{"compound": "Sc₄FeCo₃", "space_group": "I4/mmm", "system": "(1 0 0) surface plane, 8.7-Å-thick slab", "method": "DFT-PBEsol", "workfunction [eV]": 4.00}
{"compound": "Sc₃As₂S", "space_group": "P3̄m1", "system": "(101̄0) surface plane, 13.1-Å-thick slab", "method": "DFT-PBEsol", "calculated band-gap energy [eV]": 0.00}
{"compound": "Ba3Au2Zn2P4", "space_group": "P-3m1", "system": "neutral P-on-Au antisite, 33-atom cell", "method": "r²SCAN+SOC", "mean density of states in a window of roughly ±0.4 eV centred on E_F [states/eV per atom]": 0.169}
{"compound": "TaV₂Rh₃Ni₆", "space_group": "C2/m", "method": "DFT-HSE06", "calculated band-gap energy [eV]": 0.00}
{"compound": "Hf4InC2Sb", "space_group": "P-6m2", "system": "(11-20) surface, 8.3 Å film", "method": "DFT-HSE06", "remark": "doubtful: it includes the strain energy of another functional's geometry", "surface energy σ [J/m2]": 2.05}
{"compound": "Y₃Ge₂Si₂", "space_group": "C2/m", "method": "DFT-PBEsol", "incompressibility [GPa]": 90}
{"compound": "Rb3RhH6", "space_group": "Fm-3m", "system": "(110) surface, 9.1 Å film", "method": "r²SCAN+rVV10", "E_vac − E_CBM [eV]": 1.56}
{"compound": "LaCuCoP2", "space_group": "I-4m2", "method": "DFT-PBEsol", "minimum optical phonon frequency ω_min at the Γ point (imaginary modes negative) [cm-1]": 95.63}
{"compound": "Ga₂AsBi", "space_group": "I4̄2d", "system": "(1 1 0) surface plane, 14.9-Å-thick slab", "method": "DFT-r2SCAN", "average nearest-neighbor distance [Å]": 2.524, "slab thickness between the outermost nuclei [Å]": 13.45, "shortest interatomic contact [Å]": 2.417}
{"compound": "Ni2Mo3O8", "space_group": "P63mc", "observed": "band gap = 1.7 eV (polar hexagonal A2Mo3O8 (kamiokite type), single crystal, optical transmittance), ordered moment = 1.47 μB (hexagonal, polar honeycomb M2Mo3O8 type, single crystal, for Ni, 2 K, single-crystal neutron diffraction)", "method": "PBEsol0", "calculated widest DOS gap near the Fermi level E_F [eV]": 3.571, "calculated E_LUMO − E_HOMO [eV]": 3.571, "maximum local spin moment [Bohr magnetons]": 1.739}
{"compound": "Hg₂MnTcF₁₂", "space_group": "C2/m", "method": "HSE06+D3(BJ)", "maximum local spin moment [Bohr magnetons]": 2.907}
{"compound": "HfIrGe", "space_group": "P63mc", "method": "PET-OMat-S (machine-learned potential)", "E_form [eV per atom]": -0.76}
{"compound": "L12 TiPt3", "space_group": "Pm-3m", "system": "Ir substituting for Ti, 1 in 8", "method": "vdW-DF3-opt2", "remark": "doubtful", "mean density of states in a window of roughly ±0.4 eV centred on E_F [states/eV per atom]": 0.727}
{"compound": "Pt₂Cu", "space_group": "Pnma", "system": "(0 0 1) surface plane, 16.2-Å-thick slab", "method": "N12", "remark": "doubtful: it includes the strain energy of another functional's geometry", "surface energy σ [J/m2]": 1.77}
{"compound": "SrMg₂YAu₄", "space_group": "R3̄m", "method": "optB88-vdW", "mean density of states in a window of roughly ±0.4 eV centred on E_F [states/eV per atom]": 0.496}
{"compound": "PdAu₂Sn₄", "space_group": "C2/m", "system": "(1 1 0) surface plane, 7.8-Å-thick slab", "method": "DFT-r2SCAN", "mean density of states in a window of roughly ±0.2 eV centred on E_F [states/eV per atom]": 0.440}
{"compound": "Nb2CSb", "space_group": "R-3m", "system": "(11-20) surface, 11.4 Å film", "method": "MS-PBEl", "workfunction [eV]": 3.85}
{"compound": "RuPtNiAl₃", "space_group": "P4mm", "method": "r²SCAN+rVV10", "remark": "doubtful: it includes the strain energy of another functional's geometry", "E_form [eV per atom]": -0.84}
{"compound": "RuPt₄Pd", "space_group": "P4/mmm", "system": "(1 1 0) surface plane, 5.8-Å-thick slab", "method": "r²SCAN+D3(BJ)", "mean density of states in a window of roughly ±0.2 eV centred on E_F [states/eV per atom]": 1.286}
{"compound": "Ti₂PBi", "space_group": "P6₃/mmc", "system": "(112̄0) surface plane, 5.4-Å-thick slab", "method": "vdW-DF2", "mean density of states in a window of roughly ±0.2 eV centred on E_F [states/eV per atom]": 0.494}
{"compound": "WCu4Al3", "system": "(110) film, about 8 Å thick, with Ir for the outermost Al", "method": "BEEF-vdW", "mean density of states in a window of roughly ±0.2 eV centred on E_F [states/eV per atom]": 0.562}
{"compound": "SrY₂Ni₄Ga₂", "space_group": "C2/m", "system": "(0 0 1) surface plane, 7.8-Å-thick slab", "method": "r²SCAN+rVV10", "remark": "doubtful", "mean density of states in a window of roughly ±0.2 eV centred on E_F [states/eV per atom]": 0.642}
{"compound": "Sr₆Sn₂O", "space_group": "P3̄m1", "method": "SevenNet-l3i5 (machine-learned potential)", "incompressibility [GPa]": 23}
{"compound": "SrGe2", "space_group": "R-3m", "system": "neutral Ge vacancy (site 2 of 2), 24-atom cell, Ge-rich", "method": "PET-OMAD-S (machine-learned potential)", "ΔE_f [eV]": 0.76}
{"compound": "BaTaO3", "space_group": "Pm-3m", "method": "MACE-MPA-0 (machine-learned potential)", "longitudinal sound velocity v_l (polycrystalline) [km/s]": 5.481, "transverse sound velocity v_t of the polycrystalline aggregate [km/s]": 2.894, "Debye temperature (elastic) [K]": 398.4}
{"compound": "Ag₂GeS₂Se", "space_group": "Cmc2₁", "system": "(1 1 0) surface plane, 12.0-Å-thick slab", "method": "DFT-HSE06", "surface energy σ [J/m2]": 0.24}
{"compound": "Ba₄MnNi₃As₄N₂", "space_group": "P1", "method": "DFT-PBEsol", "mean density of states in a window of roughly ±0.4 eV centred on E_F [states/eV per atom]": 0.575, "electron spin polarization in an energy window around E_F [%]": 2.69, "maximum local spin moment [Bohr magnetons]": 0.722}
{"compound": "Sb₂ScBiSe₃Te₃", "space_group": "Pm", "method": "r²SCAN+D3(BJ)", "remark": "doubtful", "hole eff. mass (directional harmonic avg.) [m0]": 0.718}
{"compound": "Mg₄Rh₃Cu", "space_group": "I4/mmm", "system": "(1 0 0) surface plane, 8.7-Å-thick slab", "method": "DFT-r2SCAN", "average nearest-neighbor distance [Å]": 2.620, "slab thickness between the outermost nuclei [Å]": 6.918, "shortest interatomic contact [Å]": 2.569}
{"compound": "Zr₂NbVN₄", "space_group": "P1", "method": "MACE-MPA-0 (machine-learned potential)", "volume per atom [Å³/atom]": 11.2}
{"compound": "Ni₈Al", "space_group": "I4/mmm", "system": "(0 0 1) surface plane, 3.5-Å-thick slab", "method": "DFT-r2SCAN", "workfunction [eV]": 4.89}
{"compound": "RaCa₂As₂", "space_group": "P3̄m1", "method": "HISS+SOC", "calculated band-gap energy [eV]": 2.26}